Relaxed structures from a DFT study of Bi on S's site in CdS (F-43m)

They can include metastable forms and reference structures, such as a clean host or a free molecule. Learned potentials proposed many of the starting structures, and made any amorphous part.

A periodic cell (BiCd27S26, charge -1), relaxed in r2SCAN:
54
Lattice="-8.8163 0 8.8163 0 8.8163 8.8163 -8.8163 8.8163 0" pbc="T T T"
Cd -5.877 2.944 2.937
Cd -8.821 5.883 2.946
Cd -11.75 8.816 2.944
Cd -0.103 3.044 3.046
Cd -5.79 8.719 3.022
S -4.407 4.412 4.406
S -7.362 7.302 4.451
S -10.336 10.265 4.463
Cd -8.815 2.942 5.888
Cd -2.932 2.967 5.873
Cd -11.752 5.88 5.879
Cd -5.871 5.89 5.875
Cd -14.687 8.817 5.88
Cd -8.819 8.816 5.874
S -7.353 4.454 7.298
S -4.402 7.349 7.343
S -13.161 10.267 7.287
S -7.346 10.281 7.347
S -10.278 13.228 7.348
S -10.279 7.336 7.35
Cd -5.759 3.048 8.703
Cd -0.087 8.72 8.731
Cd -11.742 2.943 8.815
Cd -14.686 5.885 8.809
Cd -8.813 5.87 8.817
Cd -2.936 5.887 8.807
Cd -11.756 8.817 8.81
Cd -5.875 8.819 8.813
Cd -8.815 11.759 8.815
S -10.33 4.453 10.277
S -13.176 7.3 10.267
S -7.344 7.344 10.285
Bi -16.158 10.321 10.279
S -10.283 10.282 10.284
S -4.405 10.28 10.287
S -7.346 13.223 10.285
S -13.169 13.273 10.298
S -10.33 16.113 10.304
Cd -11.752 5.889 11.759
Cd -8.817 8.82 11.754
Cd -11.765 11.756 11.756
Cd -14.694 14.687 11.753
S -10.286 7.349 13.228
S -7.343 10.281 13.224
S -10.286 13.212 13.228
S -13.224 16.152 13.223
S -13.189 10.291 13.258
S -16.148 13.271 13.275
Cd -8.819 5.888 14.691
Cd -11.755 8.83 14.69
Cd -14.691 11.758 14.683
S -10.318 10.289 16.128
S -16.143 16.116 16.119
S -13.219 13.214 16.161

A periodic cell (BiCd27S26, charge +1, atomic moments summing to 1.4 μB), relaxed in r2SCAN:
54
Lattice="-8.8163 0 8.8163 0 8.8163 8.8163 -8.8163 8.8163 0" pbc="T T T"
Cd -5.889 5.878 0.024
Cd -8.788 5.878 2.922
Cd -2.959 5.871 2.941
Cd -0.262 3.201 3.189
Cd -5.665 8.748 3.161
S -4.4 4.375 4.41
S -7.34 7.323 4.425
S -10.302 10.231 4.432
Cd -11.753 5.893 5.876
Cd -5.865 5.871 5.855
Cd -2.936 8.724 5.875
Cd -8.784 8.802 5.905
Cd -11.75 11.751 5.881
Cd -5.853 11.757 5.922
Cd -8.812 14.683 5.897
S -7.391 4.435 7.304
S -10.289 7.349 7.345
S -13.2 10.233 7.328
S -4.409 7.294 7.362
S -7.333 10.276 7.353
S -10.279 13.195 7.351
Cd -5.634 3.202 8.546
Cd -0.233 8.737 8.567
Cd -8.814 5.921 8.816
Cd -11.73 8.804 8.848
Cd -5.865 8.808 8.806
Cd -8.806 11.739 8.824
Cd -2.982 11.759 8.798
Cd -11.729 14.684 8.821
S -10.319 4.429 10.241
S -13.213 7.329 10.294
S -7.343 7.349 10.286
Bi -16.165 10.263 10.28
S -10.278 10.277 10.296
S -4.409 10.275 10.277
S -13.196 13.233 10.323
S -7.342 13.204 10.287
S -10.281 16.151 10.283
Cd -2.961 8.808 11.727
Cd -5.879 11.743 11.749
Cd -5.878 5.918 11.751
Cd -8.823 8.81 11.762
Cd -11.71 11.757 11.775
S -10.269 7.293 13.216
S -7.351 10.276 13.218
S -10.275 13.263 13.213
S -13.218 16.163 13.223
S -13.117 10.327 13.329
S -16.118 13.235 13.254
Cd -8.831 11.761 14.643
Cd -5.898 8.808 14.663
S -10.389 10.337 16.055
S -13.229 13.262 16.173
S -16.157 16.146 16.155

A periodic cell (BiCd27S26, charge +3), relaxed in r2SCAN:
54
Lattice="-8.8163 0 8.8163 0 8.8163 8.8163 -8.8163 8.8163 0" pbc="T T T"
Cd -3.064 5.844 3.083
Cd -5.652 8.371 3.22
Cd -9.047 12.169 3.647
S -4.405 4.221 4.435
S -7.385 7.178 4.521
S -10.238 10.2 4.466
Cd -3.129 8.709 5.679
Cd -5.804 5.752 5.885
Cd -8.775 8.766 5.985
Cd -11.718 11.637 5.955
Cd -5.865 11.705 5.961
Cd -8.815 14.795 6.028
S -4.429 7.249 7.34
S -10.305 7.291 7.372
S -13.239 10.22 7.435
S -7.334 10.249 7.392
S -10.294 13.203 7.355
S -7.414 4.098 7.493
Cd -3.06 11.634 8.702
Cd -13.929 12.214 8.668
Cd -8.806 5.94 8.811
Cd -5.868 8.767 8.822
Cd -8.832 11.731 8.823
Cd -5.961 14.626 8.799
Cd -11.545 14.875 8.816
Cd -11.703 8.777 8.877
Bi -7.89 2.538 9.628
S -10.036 4.018 10.165
S -13.195 7.204 10.255
S -7.344 7.3 10.29
S -4.417 10.239 10.281
S -10.289 10.261 10.31
S -7.375 13.187 10.29
S -10.139 16.323 10.307
S -12.96 13.49 10.447
Cd -8.828 8.776 11.736
Cd -2.945 8.829 11.74
Cd -5.935 11.686 11.696
Cd -8.842 14.664 11.703
Cd -5.841 5.998 11.812
Cd -11.694 11.733 11.793
S -13.375 10.305 13.083
S -10.287 7.239 13.186
S -7.369 10.238 13.198
S -10.303 13.275 13.224
S -13.185 16.242 13.282
S -16.027 13.395 13.425
Cd -8.928 11.672 14.54
Cd -5.923 8.835 14.682
Cd -11.794 14.694 14.697
S -10.556 10.255 15.865
S -13.238 13.238 16.174
S -16.148 16.249 16.25
Cd -9.041 8.907 17.344

A periodic cell (BiCd27S26, charge +3, atomic moments summing to 1.4 μB), relaxed in r2SCAN:
54
Lattice="-8.8163 0 8.8163 0 8.8163 8.8163 -8.8163 8.8163 0" pbc="T T T"
Cd -2.949 5.906 3.106
Cd -5.549 8.504 3.185
Cd -9.058 11.992 3.733
S -4.364 4.328 4.407
S -7.389 7.359 4.352
S -10.397 10.155 4.549
Cd -5.842 5.921 5.765
Cd -5.904 0.02 5.882
Cd -8.782 8.776 5.96
Cd -11.803 11.712 5.994
Cd -5.829 11.719 5.972
Cd -8.766 14.733 6.016
S -7.357 4.464 7.223
S -4.38 7.309 7.304
S -10.309 7.321 7.358
S -13.273 10.231 7.447
S -7.328 10.257 7.364
S -10.283 13.206 7.363
Cd -5.508 3.375 8.508
Cd -0.431 8.453 8.516
Cd -8.755 5.974 8.752
Cd -11.685 8.83 8.849
Cd -5.847 8.782 8.789
Cd -8.803 11.736 8.814
Cd -3.038 11.693 8.759
Cd -11.754 14.688 8.817
Cd -5.88 14.628 8.864
Bi -8.165 2.285 9.784
S -9.991 4.099 10.203
S -13.114 7.239 10.27
S -7.326 7.335 10.274
S -10.251 10.271 10.3
S -4.407 10.253 10.272
S -7.34 13.177 10.293
S -13.184 13.268 10.375
S -10.34 16.112 10.37
Cd -8.774 8.82 11.734
Cd -11.679 11.748 11.743
Cd -5.871 11.723 11.732
Cd -8.802 14.621 11.733
Cd -5.868 5.961 11.768
Cd -3.031 8.797 11.765
S -10.19 7.299 13.238
S -13.225 10.324 13.191
S -7.32 10.261 13.21
S -10.297 13.24 13.227
S -13.245 16.172 13.287
S -16.039 13.319 13.377
Cd -11.78 8.775 14.6
Cd -8.804 11.752 14.569
Cd -11.758 14.701 14.684
S -10.334 10.302 16.051
S -13.199 13.246 16.182
S -16.108 16.205 16.276

A periodic cell (BiCd27S26, atomic moments summing to 0.7 μB), relaxed in r2SCAN:
54
Lattice="-8.8163 0 8.8163 0 8.8163 8.8163 -8.8163 8.8163 0" pbc="T T T"
Cd -8.816 5.878 2.937
Cd -2.95 5.876 2.952
Cd -5.775 8.701 3.053
S -4.396 4.373 4.41
S -10.266 10.291 4.393
S -7.36 7.292 4.453
Cd -11.752 5.886 5.879
Cd -5.851 5.873 5.856
Cd -0.024 5.868 5.892
Cd -8.799 8.822 5.878
Cd -2.939 8.783 5.873
Cd -11.754 11.722 5.875
Cd -5.849 11.735 5.892
S -7.394 4.466 7.278
S -4.407 7.32 7.349
S -10.297 7.374 7.338
S -10.288 13.184 7.343
S -13.237 10.293 7.365
S -7.338 10.277 7.353
Cd -5.761 3.208 8.696
Cd -0.104 8.695 8.693
Cd -14.691 5.878 8.814
Cd -8.827 5.915 8.803
Cd -11.755 8.823 8.836
Cd -5.874 8.807 8.813
Cd -8.806 11.749 8.824
Cd -11.737 14.684 8.793
S -10.343 4.458 10.238
S -13.185 7.298 10.276
S -7.343 7.339 10.287
Bi -16.164 10.29 10.281
S -10.277 10.277 10.293
S -4.409 10.278 10.279
S -7.346 13.22 10.285
S -13.156 13.276 10.337
S -10.324 16.109 10.292
Cd -2.932 8.823 11.735
Cd -5.884 11.752 11.745
Cd -5.861 5.915 11.77
Cd -8.816 8.807 11.757
Cd -11.74 11.734 11.782
Cd -8.923 3.205 11.878
S -10.28 7.321 13.222
S -7.348 10.277 13.22
S -10.287 13.227 13.227
S -13.205 16.19 13.236
S -13.18 10.272 13.269
S -16.106 13.281 13.296
Cd -5.888 8.821 14.695
Cd -8.839 11.737 14.678
S -10.327 10.271 16.113
S -16.147 16.103 16.113
S -13.217 13.227 16.162
Cd -11.762 11.736 17.605

A periodic cell (BiCd27S26, charge +2, atomic moments summing to 0.7 μB), relaxed in r2SCAN:
54
Lattice="-8.8163 0 8.8163 0 8.8163 8.8163 -8.8163 8.8163 0" pbc="T T T"
Cd -2.897 5.79 3.012
Cd -5.599 8.491 3.146
Cd -8.872 11.957 3.865
S -7.417 7.336 4.34
S -4.383 4.307 4.365
S -10.377 10.175 4.569
Cd -5.886 5.859 5.746
Cd -5.905 0.016 5.904
Cd -11.748 5.879 5.875
Cd -8.799 8.739 5.979
Cd -11.838 11.718 5.986
Cd -5.8 11.742 5.994
Cd -8.847 14.844 6.061
S -7.367 4.411 7.213
S -4.442 7.308 7.239
S -7.335 10.261 7.349
S -10.305 13.208 7.345
S -10.281 7.269 7.411
S -13.28 10.245 7.471
Cd -5.604 3.325 8.627
Cd -0.286 8.814 8.622
Cd -8.761 5.839 8.81
Cd -2.934 5.946 8.756
Cd -11.694 8.809 8.844
Cd -5.857 8.773 8.782
Cd -8.82 11.745 8.799
Cd -2.932 11.669 8.758
Cd -5.907 14.647 8.818
Bi -16.777 10.952 10.113
S -4.4 10.248 10.247
S -9.931 3.981 10.253
S -13.121 7.213 10.268
S -7.327 7.305 10.265
S -10.258 10.268 10.294
S -7.355 13.189 10.274
S -13.14 13.34 10.348
S -10.324 16.176 10.271
Cd -8.774 8.801 11.72
Cd -2.985 8.805 11.738
Cd -5.895 11.698 11.692
Cd -11.697 11.771 11.719
Cd -8.862 14.663 11.664
Cd -5.845 5.963 11.787
S -13.305 10.352 13.112
S -10.247 7.285 13.173
S -7.325 10.247 13.2
S -10.295 13.253 13.198
S -13.208 16.203 13.29
S -16.001 13.458 13.523
Cd -11.862 8.768 14.506
Cd -8.842 11.725 14.575
S -10.45 10.279 15.903
S -13.162 13.241 16.223
S -16.146 16.254 16.299

A periodic cell (BiCd27S26, charge +2, atomic moments summing to 2.1 μB), relaxed in r2SCAN:
54
Lattice="-8.8163 0 8.8163 0 8.8163 8.8163 -8.8163 8.8163 0" pbc="T T T"
Cd -5.874 2.938 2.939
Cd -2.943 5.894 2.95
Cd -5.571 8.515 3.238
Cd -0.315 3.251 3.25
S -4.407 4.41 4.408
S -7.389 7.324 4.424
S -10.312 10.239 4.439
Cd -2.936 2.969 5.877
Cd -11.753 5.884 5.876
Cd -5.862 5.895 5.871
Cd -0.012 5.886 5.879
Cd -8.808 8.826 5.933
Cd -5.881 11.754 5.931
S -7.381 4.433 7.314
S -10.287 7.333 7.341
S -4.397 7.345 7.343
S -13.191 10.24 7.317
S -7.339 10.278 7.361
S -10.278 13.221 7.352
Cd -5.558 3.255 8.5
Cd -0.305 8.51 8.507
Cd -8.808 5.928 8.82
Cd -2.929 5.89 8.801
Cd -11.696 8.827 8.819
Cd -5.876 8.812 8.817
Cd -8.811 11.751 8.818
Cd -2.99 11.754 8.823
Cd -5.884 14.639 8.821
S -10.315 4.433 10.245
S -13.204 7.322 10.236
S -7.344 7.348 10.287
Bi -16.166 10.32 10.276
S -10.27 10.278 10.29
S -4.419 10.278 10.282
S -13.188 13.248 10.325
S -7.342 13.202 10.287
S -10.301 16.137 10.333
Cd -5.88 5.93 11.749
Cd -2.994 8.827 11.749
Cd -11.697 11.755 11.749
Cd -8.805 14.64 11.748
Cd -8.814 8.813 11.754
S -10.288 7.344 13.23
S -13.203 10.331 13.242
S -7.347 10.279 13.21
S -10.287 13.227 13.233
S -13.216 16.151 13.23
S -16.12 13.244 13.253
Cd -5.882 8.827 14.636
Cd -8.806 11.755 14.642
Cd -11.755 8.825 14.691
S -10.303 10.33 16.143
S -16.115 16.135 16.142
S -13.213 13.226 16.156

A periodic cell (BiCd27S26, charge +5), relaxed in r2SCAN with forces of up to 0.11 eV/Å left:
54
Lattice="-8.8163 0 8.8163 0 8.8163 8.8163 -8.8163 8.8163 0" pbc="T T T"
Cd -3.01 5.797 2.814
Cd -0.655 3.332 3.322
Cd -5.472 8.168 3.337
S -4.405 4.394 4.409
S -7.455 7.334 4.412
S -10.284 10.172 4.428
Cd -2.998 2.829 5.819
Cd -5.999 5.8 5.801
Cd -11.717 5.913 5.914
Cd -0.196 5.985 5.974
Cd -2.867 8.619 5.951
Cd -8.799 8.825 5.969
Cd -5.871 11.798 6.199
S -7.475 4.404 7.329
S -4.515 7.282 7.29
S -13.209 10.173 7.348
S -10.329 13.127 7.305
S -10.275 7.358 7.354
S -7.354 10.26 7.396
Cd -5.494 3.337 8.161
Cd -0.333 8.509 8.488
Cd -2.841 5.986 8.623
Cd -8.814 5.972 8.812
Cd -11.663 8.827 8.826
Cd -5.861 8.835 8.846
Cd -3.009 11.701 8.81
Cd -8.791 11.769 8.84
Cd -5.931 14.637 8.822
S -10.295 4.403 10.155
S -13.214 7.329 10.17
S -7.364 7.372 10.267
S -10.238 10.26 10.274
S -4.414 10.273 10.294
S -7.338 13.198 10.296
S -10.336 16.105 10.294
S -13.365 13.083 10.408
Bi -15.059 11.409 11.392
Cd -2.991 8.821 11.722
Cd -8.809 14.638 11.704
Cd -5.851 6.207 11.785
Cd -8.789 8.835 11.767
Cd -5.877 11.744 11.754
Cd -11.434 11.798 11.757
S -10.343 7.283 13.116
S -13.38 10.428 13.067
S -16.042 13.082 13.087
S -7.34 10.273 13.214
S -10.251 13.283 13.282
S -13.158 16.195 13.296
Cd -5.918 8.822 14.645
Cd -8.824 11.7 14.62
S -10.366 10.282 16.083
S -16.16 16.105 16.115
S -13.165 13.284 16.2

A periodic cell (BiCd27S26, charge +4, atomic moments summing to 0.7 μB), relaxed in r2SCAN with forces of up to 0.13 eV/Å left:
54
Lattice="-8.8163 0 8.8163 0 8.8163 8.8163 -8.8163 8.8163 0" pbc="T T T"
Cd -3.053 5.941 3.148
Cd -5.613 8.471 3.24
Cd -9.074 12.108 3.595
S -10.271 10.182 4.444
S -4.378 4.265 4.453
S -7.362 7.238 4.493
Cd -5.703 5.907 5.822
Cd -3.023 8.748 5.798
Cd -8.776 8.79 5.959
Cd -11.689 11.656 5.953
Cd -5.857 11.71 5.975
Cd -8.75 14.693 5.981
S -10.335 7.342 7.329
S -4.372 7.284 7.41
S -13.216 10.194 7.373
S -7.341 10.257 7.378
S -10.279 13.211 7.37
S -7.427 4.216 7.49
Cd -0.414 8.375 8.392
Cd -14.011 12.151 8.558
Cd -8.823 6.102 8.808
Cd -5.876 8.809 8.819
Cd -8.821 11.726 8.826
Cd -3.123 11.687 8.751
Cd -11.712 8.797 8.878
Cd -5.899 14.615 8.861
Cd -11.638 14.724 8.9
Bi -8.207 2.584 9.359
S -10.088 4.168 10.178
S -13.183 7.25 10.287
S -7.332 7.354 10.309
S -10.28 10.263 10.302
S -4.425 10.256 10.299
S -7.359 13.179 10.29
S -13.107 13.334 10.439
S -10.216 16.206 10.388
Cd -5.911 11.728 11.725
Cd -5.867 5.987 11.789
Cd -8.832 8.808 11.752
Cd -2.995 8.827 11.753
Cd -11.682 11.717 11.785
Cd -8.78 14.622 11.753
S -13.259 10.3 13.202
S -7.343 10.252 13.201
S -10.31 13.261 13.23
S -10.231 7.278 13.261
S -16.022 13.3 13.339
S -13.205 16.196 13.256
Cd -8.884 11.697 14.491
Cd -5.894 8.831 14.642
Cd -11.786 14.703 14.683
S -10.376 10.279 16.064
S -13.225 13.252 16.162
S -16.072 16.178 16.211

A periodic cell (BiCd27S26, charge +4, atomic moments summing to 0.7 μB), relaxed in r2SCAN:
54
Lattice="-8.8163 0 8.8163 0 8.8163 8.8163 -8.8163 8.8163 0" pbc="T T T"
Cd -2.997 2.971 0.031
Cd -5.838 2.95 2.941
Cd -2.988 0.059 2.955
Cd -5.492 8.48 3.237
Cd -0.296 3.267 3.323
S -7.42 7.44 4.332
S -4.438 4.457 4.449
S -10.347 10.288 4.51
Cd -2.856 3.144 5.843
Cd -0.151 5.845 5.848
Cd -5.927 6.043 5.815
Cd -3.058 8.893 5.835
Cd -11.725 5.872 5.883
Cd -8.785 8.872 5.941
Cd -5.899 11.756 5.949
S -7.461 4.541 7.202
S -10.265 7.346 7.302
S -4.395 7.352 7.357
S -7.321 10.283 7.382
S -10.29 13.268 7.475
S -13.378 10.218 7.56
Cd -5.552 3.72 8.393
Cd -0.719 8.497 8.398
Cd -8.828 5.961 8.835
Cd -5.861 8.828 8.841
Cd -8.764 11.734 8.846
Cd -2.983 5.947 8.924
Cd -11.553 8.769 8.869
Cd -5.795 14.517 8.888
Bi -15.348 9.526 9.106
S -13.104 7.256 10.248
S -10.233 4.375 10.259
S -7.341 7.356 10.285
S -10.247 10.299 10.311
S -4.402 10.297 10.291
S -7.334 13.2 10.315
S -13.219 13.242 10.392
S -10.284 16.17 10.39
Cd -8.788 8.818 11.746
Cd -11.657 5.824 11.795
Cd -5.916 5.961 11.777
Cd -11.672 11.752 11.763
Cd -8.777 14.641 11.76
S -7.338 10.302 13.198
S -13.276 10.386 13.173
S -10.286 13.253 13.205
S -13.175 16.132 13.227
S -10.299 7.41 13.268
S -16.138 13.306 13.333
Cd -5.834 8.837 14.47
Cd -8.812 11.768 14.584
S -10.382 10.414 16.048
S -13.199 13.225 16.131
S -16.032 16.356 16.402

A periodic cell (BiCd27S26, charge +4, atomic moments summing to 0.6 μB), relaxed in r2SCAN:
54
Lattice="-8.8163 0 8.8163 0 8.8163 8.8163 -8.8163 8.8163 0" pbc="T T T"
Cd -2.992 5.824 2.863
Cd -5.567 8.28 3.243
Cd -0.57 3.264 3.269
S -4.407 4.387 4.405
S -7.444 7.312 4.42
S -10.311 10.173 4.43
Cd -2.979 2.865 5.837
Cd -5.947 5.823 5.82
Cd -11.73 5.903 5.902
Cd -0.149 5.935 5.928
Cd -2.904 8.671 5.912
Cd -8.809 8.816 5.946
Cd -5.894 11.791 6.152
S -7.453 4.41 7.312
S -10.281 7.344 7.348
S -4.492 7.304 7.302
S -13.204 10.172 7.318
S -10.321 13.149 7.314
S -7.363 10.251 7.386
Cd -5.553 3.257 8.249
Cd -0.319 8.526 8.501
Cd -2.888 5.936 8.669
Cd -8.82 5.942 8.808
Cd -11.686 8.816 8.818
Cd -5.868 8.82 8.835
Cd -3.007 11.706 8.809
Cd -8.808 11.767 8.823
Cd -5.935 14.643 8.814
S -10.315 4.409 10.176
S -13.21 7.309 10.182
S -7.364 7.35 10.267
S -10.247 10.25 10.265
S -4.425 10.271 10.288
S -13.222 13.19 10.271
S -7.346 13.192 10.286
S -10.328 16.115 10.289
Bi -14.939 11.52 11.507
Cd -2.994 8.81 11.713
Cd -11.473 11.79 11.738
Cd -8.815 14.645 11.7
Cd -5.864 6.125 11.775
Cd -8.799 8.818 11.761
Cd -5.88 11.748 11.752
S -10.332 7.305 13.14
S -13.267 10.325 13.177
S -7.346 10.27 13.203
S -16.183 13.196 13.23
S -10.26 13.268 13.266
S -13.182 16.171 13.271
Cd -5.926 8.81 14.639
Cd -8.822 11.704 14.625
S -10.355 10.291 16.094
S -16.164 16.116 16.123
S -13.184 13.267 16.187

A periodic cell (BiCd27S26, charge +3), relaxed in r2SCAN with forces of up to 0.12 eV/Å left:
54
Lattice="-8.8163 0 8.8163 0 8.8163 8.8163 -8.8163 8.8163 0" pbc="T T T"
Cd -8.834 8.775 0.195
Bi -7.748 9.772 2.721
Cd -0.369 3.768 3.408
Cd -5.053 8.498 3.524
S -10.012 10.205 4.043
S -7.452 7.487 4.112
S -4.433 4.46 4.245
Cd -5.86 5.928 5.758
Cd -3.108 3.169 5.909
Cd -8.854 8.839 5.97
Cd -5.878 11.788 5.966
S -7.406 4.534 7.196
S -4.428 7.336 7.262
S -10.339 7.38 7.317
S -13.199 10.297 7.252
S -7.352 10.271 7.326
S -10.271 13.206 7.282
Cd -5.656 3.284 8.402
Cd -3.071 5.762 8.75
Cd -8.797 6.006 8.773
Cd -5.87 8.812 8.782
Cd -11.72 8.908 8.804
Cd -8.831 11.735 8.793
Cd -2.984 11.742 8.778
Cd -5.927 14.694 8.812
S -10.289 4.469 10.176
S -13.262 7.436 10.227
S -4.424 10.288 10.243
S -7.365 13.201 10.239
S -10.445 15.999 10.198
S -7.338 7.374 10.273
S -10.284 10.3 10.296
S -13.327 13.13 10.321
Cd -11.735 5.968 11.624
Cd -3.013 8.741 11.61
Cd -8.952 14.57 11.617
Cd -5.854 5.977 11.739
Cd -5.939 11.71 11.686
Cd -8.824 8.82 11.751
Cd -11.711 11.776 11.756
S -10.301 7.336 13.225
S -7.365 10.289 13.204
S -13.202 16.209 13.227
S -10.3 13.241 13.252
S -16.061 13.42 13.4
S -12.973 10.4 13.51
Cd -5.918 8.826 14.633
Cd -8.845 11.73 14.641
Cd -11.79 14.708 14.676
Cd -8.797 6.076 14.843
Cd -11.51 8.825 14.911
S -13.217 13.277 16.2
S -10.122 10.335 16.328
S -16.127 16.299 16.272

A periodic cell (BiCd27S26, charge +3), relaxed in r2SCAN:
54
Lattice="-8.8163 0 8.8163 0 8.8163 8.8163 -8.8163 8.8163 0" pbc="T T T"
Cd -5.875 5.88 0.057
Bi -8.448 9.637 1.883
Cd -8.701 5.725 3.046
Cd -5.977 8.638 3.054
S -9.873 10.181 4.056
S -4.31 4.365 4.368
S -7.283 7.111 4.598
Cd -5.818 0.08 5.835
Cd -11.732 5.891 5.908
Cd -8.682 8.742 5.925
Cd -5.855 11.748 5.912
Cd -2.94 3.151 6.023
Cd -5.775 5.715 5.997
S -10.278 7.389 7.321
S -13.094 10.292 7.324
S -7.302 10.273 7.346
S -7.361 4.29 7.444
S -4.319 7.313 7.352
S -10.1 13.255 7.356
Cd -5.434 3.284 8.585
Cd -8.772 5.972 8.764
Cd -5.84 8.796 8.784
Cd -3.051 11.805 8.795
Cd -11.586 14.759 8.772
Cd -11.669 8.825 8.865
Cd -8.73 11.707 8.869
S -10.404 4.559 10.15
S -13.28 7.443 10.253
S -7.321 7.367 10.269
S -10.244 10.292 10.31
S -4.368 10.25 10.263
S -7.275 13.181 10.307
S -13.05 13.362 10.327
S -9.962 16.263 10.361
Cd -11.831 6.019 11.709
Cd -5.815 6.008 11.73
Cd -2.985 8.791 11.719
Cd -8.788 8.821 11.756
Cd -11.717 11.72 11.766
Cd -5.829 11.7 11.755
Cd -9.195 3.726 12.072
S -13.39 10.329 13.067
S -10.27 7.338 13.221
S -7.33 10.288 13.23
S -10.33 13.234 13.223
S -16.045 13.329 13.252
S -13.16 16.203 13.256
Cd -11.971 8.786 14.438
Cd -8.796 11.805 14.608
Cd -8.699 6.003 14.697
S -10.634 10.476 15.817
S -13.281 13.297 16.142
S -16.095 16.284 16.217
Cd -9.263 8.773 16.768

A periodic cell (BiCd27S26, charge +3, atomic moments summing to 1.4 μB), relaxed in r2SCAN with forces of up to 0.10 eV/Å left:
54
Lattice="-8.8163 0 8.8163 0 8.8163 8.8163 -8.8163 8.8163 0" pbc="T T T"
Cd -5.89 5.873 0.03
Bi -8.124 9.897 2.27
Cd -5.514 8.532 3.357
S -9.956 10.234 4.1
S -4.381 4.42 4.342
S -7.362 7.258 4.463
Cd -5.885 0.07 5.821
Cd -2.978 3.143 5.935
Cd -5.846 5.818 5.916
Cd -11.754 5.901 5.883
Cd -8.753 8.8 5.967
Cd -5.861 11.779 5.977
S -4.377 7.309 7.343
S -10.315 7.402 7.321
S -13.137 10.294 7.273
S -10.2 13.235 7.341
S -7.392 4.392 7.366
S -7.315 10.279 7.365
Cd -5.556 3.241 8.513
Cd -0.39 8.528 8.474
Cd -8.796 6.006 8.764
Cd -5.849 8.796 8.808
Cd -11.693 8.884 8.836
Cd -8.78 11.736 8.838
Cd -3.02 11.779 8.809
Cd -11.771 14.632 8.813
S -10.415 4.591 10.162
S -13.274 7.449 10.233
S -7.336 7.363 10.287
S -10.258 10.304 10.306
S -4.402 10.28 10.272
S -7.318 13.208 10.28
S -10.31 16.071 10.325
S -13.226 13.205 10.354
Cd -11.815 6.03 11.736
Cd -5.817 6.008 11.748
Cd -3.003 8.8 11.703
Cd -5.877 11.735 11.734
Cd -8.808 8.825 11.756
Cd -11.686 11.761 11.773
Cd -8.792 14.592 11.76
Cd -9.033 3.829 11.981
S -10.285 7.367 13.244
S -7.352 10.305 13.205
S -13.186 10.373 13.297
S -10.294 13.242 13.255
S -13.183 16.221 13.261
S -16.027 13.398 13.365
Cd -8.808 11.763 14.641
Cd -11.75 8.839 14.717
Cd -8.777 6.025 14.768
S -10.324 10.375 16.149
S -13.224 13.291 16.18
S -16.087 16.264 16.225

A periodic cell (BiCd27S26, charge -1), relaxed in r2SCAN with forces of up to 0.28 eV/Å left:
54
Lattice="-8.8163 0 8.8163 0 8.8163 8.8163 -8.8163 8.8163 0" pbc="T T T"
Cd -2.918 2.916 0.022
Cd -5.872 5.862 0.009
Cd -0.082 3.045 3
S -4.405 4.413 4.381
S -7.368 7.333 4.381
S -10.31 10.251 4.412
Cd -2.898 2.97 5.808
Cd -5.862 5.949 5.802
Cd -8.806 2.9 5.941
Cd -0.021 5.889 5.876
Cd -14.714 8.795 5.918
Cd -8.824 8.799 5.855
S -7.33 4.489 7.234
S -13.121 10.251 7.234
S -10.271 7.314 7.336
S -4.41 7.348 7.335
S -7.358 10.261 7.338
S -10.291 13.215 7.343
Cd -5.708 3.067 8.598
Cd -8.796 5.839 8.8
Cd -2.943 5.892 8.791
Cd -11.751 8.807 8.791
Cd -5.892 8.81 8.814
Cd -8.822 11.746 8.807
Cd -8.93 17.483 8.785
Bi -16.19 10.385 10.127
S -13.204 7.327 10.247
S -10.348 4.47 10.268
S -7.348 7.32 10.285
S -10.286 10.265 10.28
S -4.416 10.253 10.299
S -7.356 13.192 10.294
S -13.167 13.259 10.283
S -10.347 16.073 10.343
Cd -11.775 5.924 11.738
Cd -14.681 8.819 11.741
Cd -8.813 8.812 11.748
Cd -11.772 11.748 11.746
Cd -14.697 14.657 11.743
Cd -5.884 11.738 11.765
Cd -8.837 14.644 11.793
Cd -11.784 17.602 11.784
S -10.293 7.348 13.226
S -13.213 10.281 13.239
S -7.348 10.256 13.241
S -13.245 16.116 13.245
S -10.292 13.163 13.257
S -16.162 13.259 13.28
Cd -11.77 8.841 14.677
Cd -14.698 11.748 14.68
Cd -11.761 14.665 14.706
S -16.164 16.094 16.15
S -10.324 10.25 16.152
S -13.226 13.179 16.183

A periodic cell (BiCd27S26, charge +4, atomic moments summing to 0.7 μB), relaxed in r2SCAN:
54
Lattice="-8.8163 0 8.8163 0 8.8163 8.8163 -8.8163 8.8163 0" pbc="T T T"
Bi -8.092 9.517 2.649
Cd -5.117 8.508 3.393
S -7.452 7.519 4.186
S -10.074 10.221 4.168
S -4.389 4.473 4.266
Cd -3.046 3.183 5.931
Cd -5.723 5.89 5.872
Cd -5.876 11.785 6.003
Cd -8.849 8.841 6.095
S -7.366 4.541 7.223
S -10.346 7.349 7.348
S -4.369 7.412 7.311
S -13.175 10.32 7.258
S -10.233 13.266 7.309
S -7.338 10.296 7.378
Cd -5.594 3.316 8.43
Cd -0.333 8.49 8.529
Cd -3.006 5.83 8.778
Cd -8.778 5.998 8.785
Cd -5.879 8.821 8.83
Cd -11.722 8.907 8.8
Cd -8.844 11.753 8.82
Cd -3.003 11.767 8.814
Cd -5.904 14.643 8.825
S -10.279 4.46 10.174
S -13.228 7.378 10.194
S -7.345 7.376 10.29
S -10.29 10.3 10.293
S -4.424 10.309 10.265
S -13.261 13.208 10.316
S -7.346 13.195 10.261
S -10.372 16.078 10.322
Cd -11.691 5.976 11.644
Cd -5.851 5.986 11.733
Cd -8.824 8.84 11.745
Cd -3.102 8.784 11.693
Cd -5.914 11.733 11.73
Cd -11.699 11.795 11.735
Cd -8.89 14.507 11.687
Cd -9.131 3.728 12.162
S -10.281 7.361 13.233
S -7.363 10.3 13.201
S -10.309 13.235 13.268
S -13.228 16.194 13.263
S -13.096 10.424 13.382
S -16.028 13.357 13.355
Cd -5.899 8.885 14.633
Cd -8.785 11.776 14.632
Cd -11.788 14.71 14.685
Cd -8.748 6.031 14.752
Cd -11.598 8.904 14.771
S -10.193 10.399 16.245
S -13.205 13.266 16.192
S -16.068 16.245 16.23
